We ran PET-OMat-S (machine-learned potential) on K<sub>5</sub>CuSe<sub>3</sub> in #189 (biaxially strained by -0.75% in the (0001) plane) and found that its volume per atom is 36 Å3/atom.
When Li<sub>6</sub>NBr<sub>3</sub> in #87 (-1.5% [100] uniaxial strain) is calculated with CHGNet 0.3.0 (machine-learned potential), the volume per atom is 18 Å3/atom. As measured, unstrained Li6NBr3 (Fm-3m) has a volume of 17.59 Å³/atom (diffraction).
When PtNi<sub>2</sub> in #63 is calculated with MEAM (force field), the volume per atom is 12 Å3/atom.
We ran DFT (PBEsol) on ZnB2CSi in No. 31 (under 3 GPa) and found that its volume per atom is 12 Å3/atom.
We ran DFT-LDA on ZnAl<sub>2</sub>CSi in #156 (under an applied pressure of 3 GPa) and found that its volume per atom is 15 Å3/atom.
When Cs<sub>2</sub>AuCuO<sub>2</sub> in #12 is calculated with AM05, the volume per atom is 29 Å3/atom.
When ordered Hf<sub>0.5</sub>Zr<sub>0.5</sub>O<sub>2</sub> in #7 (+1.5% [001] uniaxial strain) is calculated with DFT (PBEsol), the volume per atom is 12 Å3/atom.
When SnSi3Ge4 in Amm2 (at 1 GPa) is calculated with GFN1-xTB (tight binding), the volume per atom is 24 Å3/atom.
When ordered Sc<sub>0.25</sub>In<sub>0.75</sub>N in #156 (biaxially strained by +1.6% in the (0001) plane) is calculated with DFT (PBEsol), the volume per atom is 15 Å3/atom.
We ran DFT (PBEsol) on CsMnAs in #129 and found that its volume per atom is 35 Å3/atom.
We ran MACE-MPA-0 (machine-learned potential) on Ba<sub>2</sub>FeWO<sub>6</sub> double perovskite in #225 and found that its volume per atom is 14 Å3/atom. In experiments on it, the volume is 13.46 Å³/atom (diffraction).
We ran rev-vdW-DF2 on h-BN in P63/mmc (+2.4% uniaxial strain along [11-20]) and found that its volume per atom is 9 Å3/atom. Experimentally, unstrained BN (P63/mmc) has a volume of 9.04 Å³/atom (diffraction).
When ordered Ge<sub>0.5625</sub>Si<sub>0.4375</sub> in #6 (biaxially strained by -2.4% in the (100) plane) is calculated with GFN1-xTB (tight binding), the volume per atom is 23 Å3/atom.
We ran DFT (PBE) on beta-Ge3N4 in P63/m (-2% uniaxial strain along [0001]) and found that its volume per atom is 13 Å3/atom.
When Y<sub>2</sub>Al<sub>3</sub>N<sub>5</sub> in #71 is calculated with DFT (PBEsol), the volume per atom is 11 Å3/atom.
We ran DFT (PBE) on GeHf3C3Sn in P3m1 and found that its volume per atom is 18 Å3/atom.
When MgSiN2 in R3m is calculated with LAK, the volume per atom is 11 Å3/atom.
We ran PET-OMAD-S (machine-learned potential) on PtNi<sub>2</sub>GeSi<sub>2</sub> in #25 (under an applied pressure of 4 GPa) and found that its volume per atom is 13 Å3/atom.
When MoSi3C4 in P3m1 is calculated with PET-MAD-S 1.6 (machine-learned potential), the volume per atom is 11 Å3/atom.
We ran PET-OMAD-S (machine-learned potential) on MoPAs in #36 and found that its volume per atom is 15 Å3/atom.
We ran PBEsol+D3 on K<sub>2</sub>Mg<sub>2</sub>SbBi in #99 and found that its volume per atom is 31 Å3/atom.
When Pb<sub>2</sub>VO<sub>4</sub> in #135 is calculated with PBE+U, the volume per atom is 17 Å3/atom.
When ordered Sn<sub>0.75</sub>Ge<sub>0.25</sub>O<sub>2</sub> in #71 is calculated with PET-OMat-S (machine-learned potential), the volume per atom is 12 Å3/atom.
When In<sub>2</sub>GaAsSb<sub>2</sub> in #31 (+1.2% [100] uniaxial strain) is calculated with PET-OMat-S (machine-learned potential), the volume per atom is 32 Å3/atom.
When wurtzite InP in P63mc is calculated with DFT-LDA, the volume per atom is 25 Å3/atom. Experiment gives InP (F-43m) a volume of 25.03 Å³/atom (diffraction).
We ran PBE+U on ordered SnZr<sub>0.5</sub>Ti<sub>0.5</sub>O<sub>3</sub> in #99 and found that its volume per atom is 14 Å3/atom.
We ran PBEsol+D3(BJ) on antifluorite lithium telluride in #225 (+0.75% [001] uniaxial strain) and found that its volume per atom is 21 Å3/atom. Measurements on unstrained Li2Te (Fm-3m) find a volume of 22.93 Å³/atom (diffraction).
We ran PET-OMat-S (machine-learned potential) on molybdenum diboride in #194 (biaxially strained by +4.5% in the (11-20) plane) and found that its volume per atom is 10 Å3/atom. In the lab, unstrained MoB2 (P6/mmm) shows a volume of 8.14 Å³/atom (diffraction).
We ran DFT (PBE) on dizirconium silicide in #140 and found that its volume per atom is 19 Å3/atom. When it is measured, the volume is 19.29 Å³/atom (diffraction).
We ran DFT (PBE) on Ga<sub>2</sub>Ir in #123 and found that its volume per atom is 18 Å3/atom. Experimentally, Ga2Ir (Cmcm) has a volume of 15.32 Å³/atom (diffraction).
We ran DFT (PBE) on TiWCN in #160 (under an applied pressure of 6 GPa) and found that its volume per atom is 10 Å3/atom.
When cubic LAO is calculated with DFT (PBEsol), the volume per atom is 11 Å3/atom. Experimentally, it has a volume of 11.11 Å³/atom (diffraction).